DFT results

| Crystal | Theory | V/N [Å³ per atom] | measured |
|---|---|---|---|
| C14 TiZn2 | rev-vdW-DF2 | 14.9 | volume = 15.19 Å³/atom (diffraction) |